DFT results

formula	symmetry	case	experiment	theory	remark	result
Ti-Nb compound TiNb4	C2/m	-	-	optB88-vdW	-	volume 17.7 Å³/atom
K2MnCl4Br2	I4/mmm	biaxially strained by +2.4% in the (001) plane, cell otherwise fixed	-	MACE-MPA-0 (machine-learned potential)	-	energy relative to the unstrained cell 2.788 meV/atom; mean in-plane stress, positive in tension 0.609 GPa
BaV2PdO8	P-3	+1% biaxial strain in the (11-20) plane	-	DFT-r2SCAN	-	lowest optical phonon at the zone centre (negative if imaginary) 72.72 cm⁻¹; mean electronic relative permittivity 5.199; long-wavelength refractive index (mean over directions) 2.280
yttrium nickel lithium silicide YNiLiSi2	I-4m2	-	-	DFT-PBEsol	-	density of states within about 0.2 eV of the Fermi level 0.412 states/eV per atom; shear modulus (Hill average) 66.93 GPa; Young's modulus (Hill average) 166.4 GPa; elastic constant C11 193.4 GPa; elastic constant C12 54.31 GPa; elastic constant C13 79.64 GPa
potassium auride (KAu)	P-6m2	-	-	DD-r2SCANH	-	theoretical band gap 2.72 eV
HfTi3C4	Cmmm	-	-	DFT-r2SCAN	-	volume 10.8 Å³/atom
aluminum gallium telluride AlGaTe3	Cmc21	-	-	rVV10	-	formation energy -0.31 eV/atom
silver mercury tin selenide Ag2HgSnSe4	I-42m	-	-	MS2	doubtful: it includes the strain energy of another functional's geometry	formation energy -0.19 eV/atom
YSeCl	F-43m	-	-	DFT-PBEsol	-	electron effective mass 0.71 m_e
Ta-Ni-Rh compound Ta2Ni3Rh	R-3m	-	-	r2SCAN+rVV10	doubtful: the average over energy may be far from the value at the Fermi level itself, and can even change the other way	density of states within about 0.2 eV of the Fermi level 1.116 states/eV per atom
Be2AsP7	P1	-	-	DFT-PBEsol	without LO-TO splitting	highest zone-center phonon 593 cm-1
barium strontium fluoride BaSrF4	P4/mmm	-	-	DFT-PBEsol	-	bulk modulus 67 GPa
potassium lithium gallium fluoride K2LiGaF6	Fm-3m	in the K2LiAlF6 lattice	-	revTPSS	-	theoretical band gap 7.01 eV
beryllium zinc oxide Be3Zn2O5	R3m	-	-	DFT-r2SCAN	-	lowest optical phonon at the zone centre (negative if imaginary) 61.14 cm⁻¹; mean electronic relative permittivity 3.528; long-wavelength refractive index (mean over directions) 1.878; birefringence (extraordinary less ordinary index) 0.017
AlBN2	Pmn21	biaxially strained by +2% in the (100) plane	-	DD-RSH-CAM	-	theoretical smallest direct gap 6.841 eV
Ta-Cr-Ru compound Ta2CrRu	Fm-3m	-	-	DFT-PBEsol	-	bulk modulus 264 GPa
Ga4C3	R-3m	-1.6% biaxial strain in the (0001) plane	-	DFT-HSE06	-	strain normal to the (0001) plane 0.740 %
In6GaAlAs8	R3m	-	-	DFT-PBEsol	-	elastic constant C44 25.45 GPa; Poisson's ratio (Hill average) 0.289; Vickers hardness (empirical estimate) 4.336 GPa; longitudinal speed of sound in a polycrystal 4.245 km/s; transverse speed of sound in a polycrystal 2.314 km/s; elastic Debye temperature 256.8 K
ScZr3O	Pm-3m	-	-	r2SCAN+rVV10	-	formation energy -1.21 eV/atom
Ca2Si3	Immm	-	-	MACE-MPA-0 (machine-learned potential)	-	shear modulus (Hill average) 34.09 GPa; Young's modulus (Hill average) 86.70 GPa; Poisson's ratio (Hill average) 0.272; longitudinal speed of sound in a polycrystal 6.408 km/s; transverse speed of sound in a polycrystal 3.587 km/s; elastic Debye temperature 433.6 K
Y3C2	C2/m	-	-	DFT-HSE06	-	volume 21.4 Å³/atom
magnesium aluminum oxide (MgAl2O4)	Cmcm	+1% strain along the [001] axis, no transverse cell relaxation	unstrained MgAl2O4 (spinel, Fd-3m): refractive index 1.718 (isotropic)	G0W0+BSE	-	refractive index at 589 nm with excitons 1.770
strontium platinum germanide Sr2Pt3Ge	R-3m	-	-	DFT-HSE06	-	elastic constant C33 189.6 GPa; elastic constant C44 18.28 GPa; Poisson's ratio (Hill average) 0.346; longitudinal speed of sound in a polycrystal 3.700 km/s; transverse speed of sound in a polycrystal 1.793 km/s; elastic Debye temperature 221.2 K
rhombohedral lead zirconium oxide	R3m	-	PbZrO3 (Pbam): volume 14.25 Å³/atom (300 K, diffraction)	DFT-PBEsol	doubtful: two programs disagree under PBEsol	volume 14.5 Å³/atom
cadmium zinc telluride Cd3ZnTe4	P3m1	-	-	DFT-r2SCAN	-	lowest optical phonon at the zone centre (negative if imaginary) 24.61 cm⁻¹; mean lattice thermal conductivity at 300 K 4.021 W/(m K); lattice thermal conductivity across the c axis at 300 K 4.095 W/(m K); lattice thermal conductivity along the c axis at 300 K 3.875 W/(m K); mean lattice thermal conductivity at 300 K with a single isotope of each element 4.086 W/(m K)
Cu3Au-type Ni3In	-	+1% [110] uniaxial strain	-	DFT-r2SCAN	-	density 9.509 g/cm³; mean distance to the nearest neighbour 2.614 Å; shortest distance from Ni to its first shell of neighbours 2.614 Å; longest distance from Ni to its first shell of neighbours 2.642 Å; mean transverse strain -0.302 %
Ta-Au-Al compound Ta2AuAl	P4/mmm	-	-	DFT-r2SCAN	-	resistivity from phonons at 300 K (along c) 66.30 μΩ cm; electron-phonon coupling constant λ 0.343; electrons' mean free path at 300 K 7.574 nm
Ga2Al2N3P	Cmm2	-	-	r2SCAN0	-	theoretical smallest direct gap 1.823 eV
gurimite (barium orthovanadate)	-	-0.75% [1-100] uniaxial strain	unstrained Ba3V2O8 (R-3m): a = 5.785, c = 21.317 Å (powder X-ray diffraction); unstrained Ba3V2O8 (hexagonal, R-3m): density 5.14 g/cm³ (298 K)	DFT-r2SCAN	-	lattice constant a 5.761 Å; lattice constant c 21.38 Å; density 5.176 g/cm³; mean distance to the nearest neighbour 1.929 Å; shortest distance from Ba to its first shell of neighbours 2.619 Å; longest distance from Ba to its first shell of neighbours 2.960 Å
K5AuO2Te	P4/mmm	-	-	HSE03+SOC	-	theoretical smallest direct gap 2.287 eV; hole mass (harmonic mean over directions) 1.596 m_e; shear modulus (Hill average) 11.43 GPa; Young's modulus (Hill average) 29.54 GPa; elastic constant C11 42.54 GPa; elastic constant C12 8.70 GPa
Hf4C2SbP	P-6m2	-	-	HISS	-	theoretical band gap 0.00 eV
potassium zinc phosphide K4ZnP2	R-3m	-	-	DFT-HSE06	-	theoretical smallest direct gap 1.835 eV